compound, symmetry, case, method, result, measured
trigonal C7GePb2Si6, P3m1, -, PBEsol, average volume per atom 13.7 A^3/atom, -
D022 Al3Ta, -, -1% uniaxial strain along [110], PBEsol, average volume per atom 15.5 A^3/atom, "unstrained Al3Ta (I4/mmm): volume 15.75 Å³/atom (293 K, diffraction)"
β-Cr2N, P-31m, +0.75% biaxial strain in the (0001) plane, PW91, DOS within ~0.2 eV of EF 1.019 states/eV per atom, -
trigonal Fe2Mn, P-3m1, +0.75% biaxial strain in the (0001) plane, PBE, unit-cell edge length a 4.042 Å; cell parameter along the c axis 2.417 Å; D_calc 8.092 g cm⁻³; mean nearest-neighbor separation 2.417 Å; distance from manganese to the closest atom in its first coordination shell 2.417 Å; first-shell Mn bond distance (max.) 2.470 Å, -